Calculations on BeCu2Se4Si [Amm2] with PBEsol (remark: doubtful: it relaxed to a cell whose proportions differ from the given one's by over 8%) yield a theoretical bandgap of 0.00 eV.
With PBEsol, we obtain for AgCa2Pd4Sb3 [P-4m2] a theoretical bandgap of 0.00 eV.
Calculations on InSe [I4/mmm] (-3% biaxial strain in the (110) plane) with AM05 yield a theoretical bandgap of 0.00 eV. In experiments on unstrained InSe (phase not stated), the band gap is 1.2 eV (approximate).
With HSE06, we obtain for LuNaSe2 [R-3m] a theoretical bandgap of 2.82 eV.
Calculations on As2CuEu2Ni [P-6m2] with rMS-RPBEl yield a theoretical bandgap of 0.00 eV.
With HSE12s, we obtain for S [P-1] (at 1.5 GPa) a theoretical bandgap of 3.16 eV. Measurements on S (Fddd) at ambient pressure find a band gap of 2.6 eV (300 K).
With PBEsol+D3(BJ), we obtain for H2La2STe [P-3m1] (+1% uniaxial strain along [1-100]) a theoretical bandgap of 1.72 eV.
With LDA (VWN), we obtain for CdMg2O4Zn [P1] (Cm order) a theoretical bandgap of 1.49 eV.
Calculations on CuK5O2Te [P4/mmm] with DD-PBE0 yield a theoretical bandgap of 3.60 eV.
With vdW-DF2, we obtain for Au3Zr [Pmmn] a theoretical bandgap of 0.00 eV.
With PBEsol, we obtain for CaF6Pb [R-3] a theoretical bandgap of 2.84 eV.
Calculations on CdGeK2SSe3 [P2] with HSE06 yield a theoretical bandgap of 3.03 eV.
Calculations on NbSbTi [Pnma] with HSEsol+SOC yield a theoretical bandgap of 0.00 eV.
With PBEsol+D3(BJ), we obtain for Ag2Al2STe3 [Pc] (P1 order with 42% unlike pairs) a theoretical bandgap of 0.82 eV.
Calculations on LiAgMoO4 [I-4] with DD-RSH-CAM yield a theoretical bandgap of 6.09 eV.
With r2SCAN, we obtain for Ge4Si5C3 [Cm] a theoretical bandgap of 0.00 eV.
Calculations on AlFe6Si [P-6m2] with PBEsol+DMFT yield a theoretical bandgap of 0.00 eV.
With MS1, we obtain for CsInMo2O8 [P-3m1] (-1.2% uniaxial strain along [11-20]) a theoretical bandgap of 4.60 eV.
With PBEsol, we obtain for W2Ru5Pt [Amm2] a theoretical bandgap of 0.00 eV.
Calculations on BaO3Ti [P21/m] with LDA yield a theoretical bandgap of 3.71 eV. When BaO3Ti (P4mm) is measured, the band gap is 3.25 eV.
With TASK, we obtain for H3Sb [Ama2] a theoretical bandgap of 3.77 eV.
With r2SCAN+D3(BJ), we obtain for ordered ZnS0.5Se0.5 [Cm] a theoretical bandgap of 2.29 eV.
With HSE12, we obtain for PbSnTe2 [P-1] a theoretical bandgap of 0.69 eV.
Calculations on AlGaO3 [Pnma] (on the lattice of ScAlO3) with HSE06 yield a theoretical bandgap of 3.89 eV. Measurements on AlGaO3 (alloy, R-3c) find a band gap of 6.45 eV (film, XPS energy-loss onset).